formula; symmetry; case; theory; remark; maximum zone-center phonon frequency (no LO-TO splitting) [cm-1]; lab value
Pt3RuNi4; Pmm2; -; MACE-MPA-0 (machine-learned potential); without LO-TO splitting; 225; -
Fe7Pt3PdNi3; P4mm; -; PBEsol; without LO-TO splitting; 286; -
Sn4TeS7; P3m1; +3% biaxial strain in the (0001) plane; r²SCAN+D3(BJ); without LO-TO splitting; 307; -
YLuIn2Al4; P4/mmm; -; MACE-MPA-0 (machine-learned potential); without LO-TO splitting; 236; -
AgAu3Al4O8; R-3m; -; r²SCAN+D4; without LO-TO splitting; 724; -
Mg2Zn3SSe4; R3m; -; MACE-MPA-0 (machine-learned potential); without LO-TO splitting; 332; -
Sc2BC2; I4/mmm; +1.5% biaxial strain in the (001) plane; MACE-MPA-0 (machine-learned potential); without LO-TO splitting; 1326; -
NaNCO; R3m; +2.4% biaxial strain in the (0001) plane; PBEsol; without LO-TO splitting; 2255; -
Fe5Pd; P-3m1; -; PBEsol; without LO-TO splitting; 314; -
TaPd7; C2/m; -; SevenNet-l3i5 (machine-learned potential); without LO-TO splitting; 187; -
TaMoCo5Pt; P4/mmm; -; PBEsol; without LO-TO splitting; 262; -
NaCl; -; +2.25% biaxial strain in the (110) plane, other dimensions held; PBEsol; without LO-TO splitting; 154; NaCl (Fm-3m): highest zone-centre phonon = 164 cm⁻¹ (film, far-infrared transmission)
MnPdN2; I-42d; -; PET-OMat-S (machine-learned potential); without LO-TO splitting; 839; -
KCoC4O4; I-4; -; PET-OMat-S (machine-learned potential); without LO-TO splitting; 1996; -
IrNiAg3Ru2; Cm; -; SevenNet-l3i5 (machine-learned potential); without LO-TO splitting; 244; -
Zr5GaGe2; I4/mcm; -; PET-OMat-S (machine-learned potential); without LO-TO splitting; 256; -